Within N12, IrRh2Ni2Al5 in R3m, rhombohedral (remark: doubtful: it includes the strain energy of another functional's geometry) is found to have an E_form of -0.9 eV atom⁻¹.
Within r2SCAN+D4, the neutral S vacancy (VS) (site 2 of 2) in BaCu2S2 in Pnma, orthorhombic (40 atoms per supercell, pure elements as reference) is found to have a defect formation enthalpy ΔH_f of 3.6 eV.
Within OFR2, the neutral Ca vacancy (VCa) (next to 9 Ca and 3 La) in Ca3La2 in R-3m, rhombohedral (35-atom cell, Ca-rich growth conditions) (remark: doubtful: it includes the strain energy of another functional's geometry) is found to have a defect formation enthalpy ΔH_f of 1.3 eV.
RhAsP(001) surface in P2_1/c, monoclinic (5.5 Å thick film) was studied in LDA (remark: doubtful: it includes the strain energy of another functional's geometry), where its surface energy σ equals 1.5 J m-2.
Ca5Au4Ge in P4/mmm, tetragonal was studied in PET-OMAD-S (machine-learned potential), where its E_form equals -0.7 eV atom⁻¹.
Ba2Sr8Mg(110) surface in C2/m, monoclinic (12.1 Å thick film) was studied in r²SCAN, where its avg. NN distance r_NN equals 3.828 Å, its distance between the top and bottom atomic planes of the slab equals 12.11 Å and its min. internuclear distance equals 3.536 Å.
Ca2GaSi(010) surface in Amm2, orthorhombic (8.8 Å thick film) was studied in GGA-PBEsol, where its electron work function equals 3.2 eV.
Within PET-OMat-S+D3(BJ) (machine-learned potential), a neutral S vacancy in LuSBr in Pmmn (24-atom cell, from the pure elements) is found to have a defect formation enthalpy ΔH_f of 5.0 eV.
The neutral Pd vacancy (VPd) (site 2 of 5) in NbPd14Au in P4/mmm, tetragonal (32-atom supercell) was studied in r²SCAN, where its average outward movement of the atoms coordinating the defect site equals -0.017 Å and its maximum change in position of a host atom equals 0.036 Å.
In experiments on undoped BaZr0.5Sn0.5O3 (alloy, Pm-3m), the band gap is 4.2 eV (UV-vis diffuse reflectance at room temperature). Within DSH, a neutral O vacancy (next to 2 Zr) in Ba2ZrSnO6 in P4/mmm (30-atom cell) is found to have a theoretical widest gap in the density of states around E_F of 3.940 eV and a theoretical highest occupied to lowest unoccupied eigenvalue gap of 2.102 eV.
Within r²SCAN, In on the Cd site (InCd) (next to 2 S and 2 Se) in Cd3ZnS3Se in Amm2, orthorhombic (1 of 12 replaced) is found to have an a-axis lattice constant of 4.100 Å, a unit-cell parameter b of 8.296 Å, a c of 11.69 Å, a mean dopant–neighbour distance over the 4 closest atoms of 2.563 Å and a change in cell volume per atom of 0.909 %.
A neutral O interstitial defect (O_i) in Ta2CoAl3 in P6_3/mmc, hexagonal (36 atoms per supercell, pure elements as reference) was studied in HSE (remark: doubtful: it includes the strain energy of another functional's geometry), where its defect formation enthalpy ΔH_f equals -1.7 eV.
Within PET-OMat-S (machine-learned potential), Mn5Fe2(100) surface in C2/c, monoclinic (10.7 Å thick film) is found to have a surface energy σ of 2.9 J m-2.
Ta5Al6 in Cmmm, orthorhombic was studied in GGA-PBEsol, where its E_form equals -0.2 eV atom⁻¹.
Within PET-OMat-S (machine-learned potential), Pb6SSe3Te2 in C2/m, monoclinic is found to have a K_0 of 41 GPa.
Within HSE, SrLaPt2As2(11-20) surface in P-3m1, trigonal (6.4 Å thick film) (remark: doubtful: it includes the strain energy of another functional's geometry) is found to have a surface energy σ of 1.2 J m-2.